compound; space group; case; functional; volume [Å3/atom]; measured
ScW; P4/nmm; -; PBEsol; 19; -
Sc3CoAl3Ge2; P-62m; +0.5% biaxial strain in the (10-10) plane; r2SCAN+rVV10; 17; -
InGaSb2; Cm; -; PET-OMat-S+D3(BJ) (machine-learned potential); 32; -
Sc2Zn3Al; Cm; -; r2SCAN; 17; -
Co4PtNi; P6/mmm; at 6 GPa; PBEsol; 11; -
MoBiAs; C2/m; -; r2SCAN+SOC; 23; -
K2PdSe2; Immm; -; PET-OMat-S (machine-learned potential); 28; -
MgAgCl3; P-31m; +2.4% biaxial strain in the (11-20) plane; r2SCAN; 24; -
ε-Ag3Sn; Pmmn; +0.75% uniaxial strain along [010]; PET-MAD-S 1.6 (machine-learned potential); 19; unstrained Ag3Sn (Pmmn): volume 18.49 Å³/atom (diffraction)
zinc blende InN; -; at 2.5 GPa; HSE06; 15; InN (P63mc) at ambient pressure: volume 15.39 Å³/atom (diffraction)
NbTi3Sb2P2; P3m1; -; PET-OMat-S (machine-learned potential); 18; -
KRhF6; R-3; -; HSE06; 16; -